Within r2SCAN, Si: the Si(001) surface with 1 B and 2 Si added, structure a91b6a is found to have an E − E_initial of -0.26 eV.
Within r2SCAN+rVV10, MnCl2 [P-3m1] is found to have an average volume per atom of 22.4 Å^3/atom.
H|Ge1Si1|F at −1% strain with 15×10¹² holes per cm² was studied in VASP (PBE, rigid bands), where its electric-field-induced change in Eg equals 29 meV.
Within VASP (PBEsol with hybrid band edges), MoSe2, doped with 10^20 cm⁻³ Nb, grown at 1100 °C with anion share 0.7 is found to have a log₁₀ of the free-hole density nh in cm⁻³ of 19.07, an acceptor depth of 0.147 eV, a log10 of the solid solubility limit in atoms/cm³ of 20.77 and a supersaturation of the dopant of -0.573 eV.
Within r2SCAN+D4, GaAlS3 [P-3m1] is found to have a formation enthalpy of -1.02 eV/atom.
rammelsbergite (NiAs2) [Pnnm] was studied in PBE, where its average volume per atom equals 16.7 Å^3/atom. Experimentally, NiAs2 (Pnnm) has a volume of 16.29 Å³/atom (diffraction).
Within r2SCAN+rVV10, a (111)-oriented KH4F5 surface [P4/nbm] is found to have a surface energy of 0.19 J/m2.
BeNiF6 [R-3] was studied in r2SCAN+rVV10, where its ρ_calc equals 4.19 g/cc, its ΔE vs. competing phases equals 52 meV per atom and its E_coh equals 4.04 eV/atom.
CsAs4O6F [C2/m] was studied in HSE06+D3, where its formation enthalpy equals -1.47 eV/atom.
Ca2O(OH)2 [P-3m1] was studied in r2SCAN+rVV10, where its formation enthalpy equals -2.37 eV/atom.
Within r2SCAN+rVV10, CsS2 [P1] is found to have a total magnetic moment per atom of 0.00 μB per atom.
CaThSc2Si2 [P4/nmm] was studied in r2SCAN (remark: the magnetic order is undecided), where its total magnetic moment per atom equals 0.04 μB per atom.
Within r2SCAN, DyCo4B4 [P4_2/nmc] is found to have an average volume per atom of 9.6 Å^3/atom.
Within RPBE, +1% strained Pt/Re/Rh(111) at 150 °C is found to have a d-band center of -2.88 eV, a lowest ΔE for place exchange with the second layer of 0.50 eV and an E_ads(CO) of -0.939 eV.
Within r2SCAN, RbBF4 [P-43m] is found to have a total magnetic moment per atom of 0.00 μB per atom.
a (103)-oriented BaPtGe3 surface [I4mm] was studied in PBE, where its surface energy equals 0.72 J/m2.
Ac3Al3Si3O12N2 [C2] was studied in DD-r2SCANH with spin-orbit coupling, where its theoretical E_gap equals 6.44 eV.
Within our DFT code (PBE), Os3Sn/Os(0001) at 160 °C and 10000 Pa (remark: counted from water less hydrogen) is found to have an energy of oxygen in the adsorbed state of 0.06 eV.
Na2Eu2Ir [P-3m1] (face: (0 0 1)) was studied in r2SCAN+rVV10, with faces that a learned potential relaxed and DFT didn't, where its energy of formation of a 5 nm nanocrystal based on surface slabs optimised with an ML potential instead of DFT equals -0.012 eV/atom.
Within r2SCAN+rVV10, B1 InN is found to have an average volume per atom of 12.5 Å^3/atom. Measurements on InN (P63mc) find a volume of 15.39 Å³/atom (diffraction).
a (001)-oriented Ti2W surface [I4/mmm] was studied in PBE, where its surface energy equals 1.41 J/m2.
Within r2SCAN+U, at the ground state's structure, BaCaSiS4 [Pnma] is found to have an estimated 5d level depth (EC − E_5d) of divalent europium of 0.78 eV.
Within r2SCAN+rVV10, LaMgI5 [Cmcm] is found to have a formation enthalpy of -1.52 eV/atom.
lithium-doped CuInSe2 with a dopant concentration of 10^17.2 cm⁻³, grown at 600 °C with anion and copper shares of 1 and 0.8 respectively was studied in VASP (PBEsol with hybrid band edges), where its log₁₀ of the free-hole density nh in cm⁻³ equals 17.07, its decimal logarithm of the compensation charge density in cm⁻³ equals 20.41 and its supersaturation of the dopant equals -0.800 eV.
the zinc ZIF whose ligands have F, N and N at positions 2, 4 and 5, respectively was studied in our DFT code (rVV10), where its elastic stiffness under uniform volumetric strain equals 9.79 GPa, its ε_static equals 1.95 and its mass density (ρ) equals 0.925 g/cc.
Within PET-OMat, by classical dynamics, LaBiUO6 [P3m1] (element: O, temperature: 1200, vacancies: 2) is found to have a log₁₀ Dtr of O (or upper bound) at 1200 K for a vacancy fraction of 2% on its sublattice (universal-potential MD) of -5.63 cm²/s and a log₁₀ O-ion conductivity (or upper bound) at 1200 K with 2% O vacancies from MD with a universal interatomic potential of 0.26 S/cm.
Within r2SCAN+rVV10, CsRbH2 [P4/mmm] is found to have a formation enthalpy of -0.27 eV/atom.
Within r2SCAN+rVV10, MgGa2Se4 [I-42m] is found to have a total magnetic moment per atom of 0.00 μB per atom.
Within r2SCAN, Ru2AlSi2 [P4/mmm] is found to have a formation enthalpy of -0.67 eV/atom.
Li2Er8H8S9 [R-3m] was studied in PBEsol, where its ρ_calc equals 7.22 g/cc.
CsSiBr3 [P2_1/m] was studied in DD-RSH-CAM with spin-orbit coupling, where its theoretical Eg^dir − Eg (DD-RSH-CAM) equals 0.04 eV.
Within r2SCAN, YAlO3 [Pnma] is found to have a total magnetic moment per atom of 0.00 μB per atom.